DFT results

| Formula | Space group | Case | Functional | Remark | Result | lab value |
|---|---|---|---|---|---|---|
| Ni2MgP | Pnma, #62 | +0.5% [001] uniaxial strain | DFT (PBEsol) | - | longest Ni–X distance (X = first-shell neighbor) 2.833 Å; mean transverse strain ε_trans -0.148 % | - |
| siderite (FeCO3) | R-3c, #167 | - | DFT (PBEsol) | - | atomic volume 9.4 Å^3/atom | volume 9.77 Å³/atom (diffraction) |
| NbYO4 | P-4m2, #115 | - | SCAN | doubtful | electron effective mass 0.70 m₀ | - |
| CoRh2O4 | Fd-3m | +1% biaxial strain in the (001) plane | r2SCAN meta-GGA | doubtful | hole effective mass (harmonic mean over directions) 1.296 m₀ | - |
| Nb3Al3N8 | R-3m, #166 | - | DFT (PBE) | - | electron effective mass 0.41 m₀ | - |
| WGeSi | I4mm | - | TPSS | doubtful: it includes the strain energy of another functional's geometry | enthalpy of formation -0.19 eV/atom | - |
| ZnTe | F-43m | - | HSE06@PBE | - | calculated lowest direct band-gap energy E_dir 2.078 eV | band gap 2.26 eV |
| vacancy-ordered double perovskite TiCs2Cl6 | - | external pressure of 4.5 GPa | DFT (PBEsol) | - | electron effective mass 1.73 m₀ | - |
| rutile FeF2 | - | +2% [100] uniaxial strain | WC | - | atomic volume 12.0 Å^3/atom | unstrained FeF2 (P42/mnm): volume 12.16 Å³/atom (diffraction) |
| AlScYN3 | I4mm, #107 | - | MACE-MPA-0 (machine-learned potential) | - | lowest ω_opt(Γ) (< 0 if imaginary) -292.2 1/cm | - |
| MoWSSe3 | P3m1, #156 | +1% [11-20] uniaxial strain | PBE+D3(BJ) | - | unit-cell parameter a 3.250 Å; unit-cell edge length c 12.56 Å; ρ_calc 7.882 g/cm3; mean NN distance 2.488 Å; shortest S–neighbor distance in the first coordination shell 2.410 Å; longest S–X distance (X = first-shell neighbor) 2.418 Å | - |
| V5W2N7 | P-6m2, #187 | - | PET-OMat-S (machine-learned potential) | - | G_VRH 223.4 GPa; Young's modulus (Voigt–Reuss–Hill average) 551.6 GPa; c11 645.9 GPa; c12 180.5 GPa; c13 170.8 GPa; c33 790.1 GPa | - |
| ReSSe | R3m, #160 | - | rev-vdW-DF2 | - | atomic volume 18.7 Å^3/atom | - |
| Ni3PtGeSi | P3m1, #156 | - | r2SCAN meta-GGA | - | atomic volume 12.0 Å^3/atom | - |
| WVTaN3 | Amm2, #38 | -2.4% [001] uniaxial strain | r2SCAN meta-GGA | - | longest Ta–X distance (X = first-shell neighbor) 2.193 Å; mean transverse strain ε_trans 0.530 % | - |
| calcite-type GaBO3 | - | ε_biax = +3% in the (0001) plane, all other strains zero | DFT (PBE) | - | mean NN distance 1.536 Å; shortest B–neighbor distance in the first coordination shell 1.401 Å; longest B–X distance (X = first-shell neighbor) 1.401 Å | - |
| 4H-SiC | P63mc, #186 | ε_biax = +3% in the (0001) plane, all other strains zero | PBE+D3 | - | electron effective mass 0.33 m₀ | unstrained SiC (4H, P63mc): electron mass 0.36 m_e (conductivity) |
| GeSiO4 | F-43m, #216 | - | rigid-ion Morse (force field) | without LO-TO splitting | highest phonon wavenumber at q = 0 (without LO–TO splitting) 1112 1/cm | - |
| BaSnP2O8 | C2/m | -1.5% uniaxial strain along [010] | vdW-DF-C09 | - | E_strained − E_unstrained 1.601 meV/atom; uniaxial stress (+ tensile, − compressive) -2.472 GPa | - |
| B2 AgCd | - | - | SevenNet-l3i5 (machine-learned potential) | - | enthalpy of formation -0.06 eV/atom | formation enthalpy -18 kJ/mol, or -0.093 eV/atom |
| cubic CoZrF6 | Fm-3m | - | r2SCAN meta-GGA | - | unit-cell parameter a 8.050 Å; ρ_calc 3.364 g/cm3; mean NN distance 2.012 Å | a = 8.021 Å (ordered ReO3 type, cubic, 298 K) |
| Bi2S3 | - | sheet, on the lattice of Bi2Se3 | DFT-LDA | - | ionisation energy 6.56 eV | - |
| Hg2LiSi2 | P4/mbm, #127 | - | r2SCAN meta-GGA | - | ρ_calc 7.874 g/cm3; mean NN distance 2.572 Å; unit-cell parameter a 7.014 Å; unit-cell edge length c 3.980 Å; average nearest-neighbor distance at the 13-coordinate Hg site 3.166 Å | - |
| Sn4As | I4/mmm, #139 | - | PBE+rVV10L | - | calculated band-gap energy 0.00 eV | - |